carbon dioxide (space group #136), at 2 GPa / r2SCAN+rVV10 / V/N: 11.9 Å³ per atom [measured: CO2 (Pa-3) at ambient pressure: volume = 14.82 Å³/atom (150 K, diffraction)]
Pt3AgIn2 (space group #123) / DFT-LDA / V/N: 16.3 Å³ per atom
PuGe2 (space group #15), +1.5% uniaxial strain along [001] / DFT (PBEsol) (remark: doubtful: the cells may differ in a second way, such as a distortion that only some of them made, so their differences needn't come from the stated change) / V/N: 20.5 Å³ per atom [measured: unstrained PuGe2 (I41/amd): volume = 19.36 Å³/atom (diffraction)]
calcium magnesium oxide (space group #59) / DFT (PBEsol) / V/N: 11.6 Å³ per atom
strontium nitride chloride (space group #166) / DFT (r2SCAN) / V/N: 23.1 Å³ per atom [measured: volume = 22.81 Å³/atom (diffraction)]
Sr2PtZn (space group #11) / DFT (PBEsol) / V/N: 27.6 Å³ per atom
ZrTi4Ir (space group C2/m), +1.5% biaxial strain in the (001) plane / BEEF-vdW / V/N: 17.6 Å³ per atom
Ta7Ru (space group #229) / HSE12s / V/N: 17.3 Å³ per atom
ZnTi4In5 (space group #123) / MACE-MPA-0 (machine-learned potential) / V/N: 19.2 Å³ per atom
WMoS4 (space group #187), P-6m2 order with 50% unlike pairs / HSE06+D3 / V/N: 17.8 Å³ per atom
In3Se2 (space group #166) / MS1 / V/N: 27.0 Å³ per atom
CaCuO2 (space group P21/m), at 6 GPa / DFT (PBEsol) / V/N: 11.5 Å³ per atom
CrMnPt6 (space group P4/mmm), -2% biaxial strain in the (110) plane / SevenNet-0 (machine-learned potential) / V/N: 15.1 Å³ per atom
C10F8 (space group P21/c), at 1.5 GPa / r2SCAN+D3(BJ) / V/N: 10.9 Å³ per atom [measured: C10F8 (P21/c) at ambient pressure: volume = 11.76 Å³/atom (100 K, diffraction)]
PdN2F14 (space group I4/m), +1.5% biaxial strain in the (001) plane / rev-vdW-DF2 / V/N: 13.2 Å³ per atom
CsGdS2 (space group #166) / hybrid DFT (HSE06) / V/N: 29.9 Å³ per atom [measured: volume = 29.41 Å³/atom (293 K, diffraction)]